At the r2SCAN+U level, CaCuF4 (I4/mcm, no. 140) shows a largest site-resolved magnetic moment of 0.79 μ_B, a net magnetization of 0.00 T and an energy advantage of parallel spin alignment over the best alternative arrangement of -1 meV per magnetic atom.
According to r2SCAN, Mn2Pb (I4/mmm) has a largest site-resolved magnetic moment of 4.09 μ_B, a net magnetization of 0.00 T, a magnitude of the spin polarisation of the Fermi-level density of states of 0.00 % and an energy advantage of parallel spin alignment over the best alternative arrangement of -16.8 meV per magnetic atom.
At the r2SCAN+U level, orthorhombic perovskite CeRhO3 shows a largest site-resolved magnetic moment of 0.81 μ_B, a net magnetization of 0.19 T, a magnitude of the spin polarisation of the Fermi-level density of states of 99 % and an energy advantage of parallel spin alignment over the best alternative arrangement of 7 meV per magnetic atom.
At the r2SCAN level, CrRh2 (P6_3/mmc, no. 194) shows a largest site-resolved magnetic moment of 2.48 μ_B, a net magnetization of 0.00 T, a magnitude of the spin polarisation of the Fermi-level density of states of 0.00 % and an energy advantage of parallel spin alignment over the best alternative arrangement of -348 meV per magnetic atom.
According to HSE06, cobalt aluminum oxide (Fd-3m, no. 227) has a largest site-resolved magnetic moment of 2.50 μ_B, a net magnetization of 0.00 T and an energy advantage of parallel spin alignment over the best alternative arrangement of -10 meV per magnetic atom. Measurements on it find an ordered moment of 1.9 μB (spinel, for Co, 3 K, neutron powder diffraction).
According to r2SCANh, Ca7AgZn8O16 (Pmn21) (remark: the magnetic order is undecided) has a largest site-resolved magnetic moment of 0.38 μ_B, a net magnetization of 0.03 T and an energy advantage of parallel spin alignment over the best alternative arrangement of 28 meV per magnetic atom.
At the PBEsol level, CaNi4B (P6/mmm, no. 191) (remark: the magnetic order is undecided) shows a largest site-resolved magnetic moment of 0.39 μ_B, a net magnetization of 0.08 T, a magnitude of the spin polarisation of the Fermi-level density of states of 26 % and an energy advantage of parallel spin alignment over the best alternative arrangement of -1 meV per magnetic atom.
At the r2SCAN+U level, Ca8Mn7Si17O48 (P1, no. 1) (remark: the magnetic order is undecided) shows a largest site-resolved magnetic moment of 4.22 μ_B, a net magnetization of 0.06 T and an energy advantage of parallel spin alignment over the best alternative arrangement of -6.8 meV per magnetic atom.